First-principles data

Compound, Space group, System, Theory, Volume [Å³/atom], expt.
ordered Ta0.5Nb0.5As0.5Sb0.5, No. 44, -, DFT-PBEsol, 18.9, -
Zr3Mg, No. 139, +0.75% biaxial strain in the (001) plane, EAM (force field), 22.6, -
SrTi2Ir3, P4/mmm, -, vdW-DF3-opt2, 17.2, -
PtCa2Se, No. 166, -, PET-OMat-S+D3(BJ) (machine-learned potential), 24.7, -
Zr4N2AsSb, P-6m2, -, mBEEF, 16.4, -
Ta3Ge4Si2, No. 21, -, AM05, 15.2, -
W2Hf2N3, No. 44, -, AM05, 11.6, -
PdSrH6, No. 166, -, WC, 9.8, -
Ag4LiH5, No. 87, -, DFT-PBEsol, 10.3, -
SnCuIn, No. 216, -, DFT-PBEsol, 21.0, -
Cu3Au-type Pt3V, -, -1.5% uniaxial strain along [001], MEAM (force field), 14.4, unstrained Pt3V (Pm-3m): volume 14.59 Å³/atom (diffraction)
omega-Zr, No. 191, -, DFT (LDA), 21.6, Zr (Im-3m): volume 23.72 Å³/atom (diffraction)